compound, space group, system, method, result, expt.
Gd3AsO3, C2/m, -, r²SCAN, G 40 GPa; Young's modulus (Y) 107 GPa, -
Li2Tl12TiNb6O24, C2/m, -, r²SCAN, theoretical Kane energy E_P of the lowest direct interband transition 0.11 eV, -
Hg4TeSeS2, I-42m, -, r2SCAN+rVV10, width of the spectral range with hyperbolic behavior 0.00 eV; C* value in CIELAB colour space 3; L* colour parameter 63; a* (redness/greenness) -1; yellowness (b*) 2; planar-surface α_s 70 %, -
copper zirconium telluride (Cu2ZrTe3), C2/m, -, HSE, theoretical E_g^dir 0.51 eV, -
thorium copper phosphide (ThCu2P2), P-3m1, (10-13)-oriented surface, r2SCAN+rVV10, surface energy γ 1.03 J m⁻², -
strontium boride (SrB6), Pm-3m, -, r²SCAN, theoretical energy gap 0.00 eV, "band gap 1.0 eV (cubic hexaboride (CaB6 type), 20 K, ARPES)"
yttrium aluminum sulfide (YAlS3), Ama2, (010)-oriented surface, r2SCAN+rVV10, ionization energy 7.20 eV, -
scandium tin sulfide (Sc2SnS4), Pnma, (100)-oriented surface, r²SCAN, surface energy γ 0.33 J m⁻², -
CaGd2ThAs4, C2/c, temperature: 300, "Boltzmann equation in PET-OMat, on a structure that the potential relaxed and DFT didn't", "4ph share of the total scattering rate of heat-carrying phonons at room temperature (phonon BTE with an ML potential) 6.2 %; thermal-conductivity-weighted median phonon mean free path at room temperature from the BTE with a machine-learning interatomic potential 60.7 nm; lattice thermal conductivity κ_a at room temperature (Boltzmann transport, ML potential) 5.17 W/mK; κ_L along b at room temperature (BTE, MLIP) 5.20 W/mK; c-axis κ_lat at room temperature from Boltzmann transport with a machine-learned force field 6.60 W/mK", -
ZnO3H4, P1, -, "a learned potential, harmonic, on a structure that the potential relaxed and DFT didn't", "lowest Γ-point optical phonon frequency from a machine-learned potential (negative if imaginary) 82 cm-1; highest Γ-point phonon frequency without LO-TO splitting (machine-learning potential) 3729 cm-1; lowest phonon frequency at cell-doubling wavevectors from a machine-learning potential (negative if imaginary) 33 cm-1; highest phonon frequency from a machine-learned interatomic potential 3734 cm-1; MLIP-predicted mean phonon wavenumber 1042 cm-1; first phononic band gap edge ratio from a machine-learned interatomic potential (upper/lower, 1 when there is no gap) 1.09", -
PdAlSi, F-43m, (331) surface, r²SCAN, surface energy γ 1.37 J m⁻², -
ScZrPd6 intermetallic, P4/mmm, (111)-oriented surface, r²SCAN, surface energy γ 1.95 J m⁻², -
La2ThGeNb2O12, C2/c, -, r²SCAN, net magnetization 0.00 μB per atom, -
4H-AlN, P63mc, -, "a photodiode's simulation (drift-diffusion, with HSE06's gap and AMSET on r2SCAN's bands)", photodiode cut-off frequency 14.28 GHz; bandwidth-efficiency product 14.28 GHz; saturation current density J_sat 1393.5 A/cm²; QE at 193 nm 100 %, -
NbAl5 intermetallic, P-62c, spin-orbit: if heavy, linear response in r2SCAN, dimensionless e-ph coupling constant 0.94, -
yttrium zirconium nitride (YZr2N3), P4/nmm, -, anisotropic Eliashberg theory in PBEsol, T_c (aniso. Eliashberg) 8.3 K, -
Mg8CuAg7Sb8, C2, temperature: 300, Boltzmann equation in r2SCAN+rVV10, "isotropic average of the lattice thermal conductivity tensor at room temperature (Boltzmann transport, r2SCAN meta-GGA) 0.59 W/mK; smallest eigenvalue of the κ_L tensor at room temperature (r2SCAN-BTE) 0.56 W/mK; lattice thermal conductivity anisotropy ratio κ_max/κ_min at room temperature (BTE, r2SCAN) 1.14; mean fractional phonon linewidth ⟨Γ/ω⟩ at room temperature from vdW-corrected r²SCAN 5.7 %; relative coherence contribution to the lattice thermal conductivity at room temperature (dispersion-corrected r2SCAN) 39 %", -
CoBe4Al intermetallic, F-43m, -, "Meep, on r2SCAN with the gap of HSE06", WGP extinction ratio at 365 nm 51.8 dB; transmission of the wire grid at 365 nm 59 %, -
ordered In0.25Ga0.75S, Pnma, -, r2SCAN+rVV10, average volume per atom 22.5 Å^3/atom, -
HfNi3, Pm-3m, -, r²SCAN, average volume per atom 12.6 Å^3/atom, -
rubidium indium arsenide (RbIn4As4), P-3m1, -, r²SCAN, D_calc 5.17 g/cm³; energy above the convex hull of competing phases 56 meV/atom; cohesive energy per atom 2.82 eV atom⁻¹; D(E_F) 0.29 per eV per atom, -
TbAlB4, P6/mmm, -, r²SCAN, ρ_ph(300 K) along the best-conducting direction (r2SCAN) 13.14 μΩ-cm, -
Bi2Te3-type In2Te3, -, -, optB86b-vdW, net magnetization 0.00 μB per atom, -
radium nitride (Ra2N), R-3m, -, optB86b-vdW, theoretical energy gap 0.00 eV, -